Calculated properties

Compound	Space group	System	Theory	Remark	Result	observed
LaPtGa2	-	(001) film, about 9 Å thick (on the ordered crystal's own axes), with In for the outermost Ga	PBEsol	-	mean distance to the closest neighbouring atom 2.681 angstrom; separation of the outermost nuclei along the surface normal 7.535 angstrom; first-neighbor distance from a substitutional site to the film's host atoms 2.641 angstrom	-
MgHg2SeTe2	Cm	(010) surface, 6.8 Å film	HISS+SOC	-	calculated Eg (direct) 2.187 eV	-
orthorhombic LuPdSi	No. 43	-	BEEF-vdW	-	calculated energy gap 0.0 eV	-
monoclinic ZnPSeS2	No. 12	-	GW (G0W0@r²SCAN)	-	calculated Eg (direct) 3.447 eV	-
tetragonal Ta3W2Fe	No. 123	Al(Fe) defect, 1 in every 4 substituted	PET-OMat-S (machine-learned potential)	-	ΔE_sub 0.1 eV	-
Sc3ZnAl3Ge2	P31m	Sn substituting for Ge, 1 in 6	r²SCAN+SOC	-	density of states N(E) averaged over approximately EF ± 0.4 eV 0.435 states/eV per atom	-
tetragonal BeGeSb2(110) slab	No. 122	10.3 Å slab	r²SCAN+D3(BJ)	-	surface energy γ 0.9 J m-2	-
triclinic MgZr6N	No. 2	Hf(Zr) defect (14-fold site), 1 in every 18 substituted	SOGGA	doubtful: it includes the strain energy of another functional's geometry	ΔE_sub 0.1 eV	-
rhombohedral Li2HfTeO6	No. 146	S(O) defect (4-fold site), 1 in every 24 substituted	HSE06	-	calculated widest gap in the density of states around EF 3.561 eV; calculated energy separation between the highest filled and lowest empty states 3.561 eV	undoped Li2HfTeO6 (R3): band gap = 3.98 eV (powder)
tetragonal Fe2Ge3	No. 116	-	LDA	-	calculated energy separation between the highest filled and lowest empty states 0.141 eV	-
trigonal NiCuAl3	No. 156	V(Ni)^{0} defect, pure-element reservoirs, 30-atom supercell	PBEsol	-	ΔEf 2.2 eV	-
Cu2HgSiS4	Pmn21	Te substituting for S (site 3 of 3), 1 in 16	HSE06	-	calculated widest gap in the density of states around EF 1.639 eV; calculated energy separation between the highest filled and lowest empty states 1.639 eV	-
tetragonal TaCoAl2(110) slab	No. 123	10.0 Å slab	r2SCAN	doubtful	net spin moment 0.2 μB/atom	-
rhombohedral YO (yttrium monoxide)	No. 166	-	r2SCAN	-	mean atomic volume 18 A^3/atom	-
monoclinic ZrMo2O8 (zirconium molybdate)	No. 12	Sc(Zr) defect, 1 in every 4 substituted	r2SCAN	doubtful: it includes the strain energy of another functional's geometry	ΔE_sub 2.9 eV	-
monoclinic Ga4N2PAs(010) slab	No. 8	7.1 Å slab	r²SCAN+D4	doubtful: it includes the strain energy of another functional's geometry	surface energy γ 0.4 J m-2	-
orthorhombic Nb11W	No. 71	-	PBEsol	without LO-TO splitting	highest-frequency Γ mode without LO–TO splitting 216 cm⁻¹	-
cubic CoPt3	No. 221	Zr(Pt) defect, 1 in every 24 substituted	r2SCAN	-	density of states N(E) averaged over approximately EF ± 0.4 eV 0.769 states/eV per atom; spin polarization near the Fermi level -28.10 %; net magnetic moment of the simulation cell (spin only) 22.77 μB; largest single-site spin moment (m_max) 2.275 μB	-
rhombohedral Lu3Pd4	No. 148	Cu(Pd) defect (site 2 of 3), 1 in every 16 substituted	r²SCAN+D3(BJ)-ATM+SOC	doubtful: it includes the strain energy of another functional's geometry	ΔE_sub 1.4 eV	-
Au5Ag	Amm2	-	r2SCAN	-	density of states N(E) averaged over approximately EF ± 0.4 eV 0.288 states/eV per atom	-
tetragonal CaCu2SiS4	No. 121	V(Si)^{0} defect, pure-element reservoirs, 32-atom supercell	MACE-MPA-0 (machine-learned potential)	-	ΔEf 3.8 eV	-
YFBr2	P63/mmc	sheet, 2 layers	HSE06+D3	-	calculated Eg (direct) 5.201 eV	-
monoclinic KHCl2	No. 12	-	PBEsol	-	mean atomic volume 30 A^3/atom	-
BeZn4Se3Te2	Imm2	Li substituting for Zn (site 2 of 4), 1 in 12	r²SCAN+D3(BJ)	doubtful	net magnetic moment of the simulation cell (spin only) 0.167 μB; largest single-site spin moment (m_max) 0.029 μB	-
D03 Fe3Ge	-	-	r²SCAN-L	-	density of states N(E) averaged over approximately EF ± 0.4 eV 0.854 states/eV per atom; spin polarization near the Fermi level -36.75 %; largest single-site spin moment (m_max) 2.534 μB	Fe3Ge (Pm-3m): ordered moment = 2.2 μB (for Fe, magnetization and Mossbauer spectroscopy)
PtCu3	Pm-3m	Ti substituting for Pt, 1 in 8	BEEF-vdW	-	density of states N(E) averaged over approximately EF ± 0.4 eV 0.455 states/eV per atom	-
monoclinic Mg2SeTe	No. 8	-	DD-RSH-CAM	-	calculated widest gap in the density of states around EF 3.572 eV; calculated energy separation between the highest filled and lowest empty states 3.572 eV	-
CsRbCaCl4	-	(100) film, about 8 Å thick, with Sr for the outermost Ca	HSE06	-	calculated Eg (direct) 5.704 eV	-
monoclinic Cu2ZnSnSeTe3(010) slab	No. 8	12.7 Å slab	LDA	-	VBM depth below vacuum 4.9 eV	-
spinel MgV2O4	-	Cr(Mg) defect, 1 in every 4 substituted	PBEsol	not the ground state	a 8.351 angstrom; average distance from the impurity site to the 4 nearest atoms 1.959 angstrom; change in average atomic volume 0.255 %	-
rhombohedral ScHfP2(11-20) slab	No. 166	12.9 Å slab	r²SCAN+SOC	-	work function φ 3.9 eV	-
rhombohedral UAu2Sn	No. 166	Al(Sn) defect, 1 in every 8 substituted	LDA	-	density of states N(E) averaged over approximately EF ± 0.4 eV 1.879 states/eV per atom; net magnetic moment of the simulation cell (spin only) 0.000 μB; largest single-site spin moment (m_max) 2.003 μB	-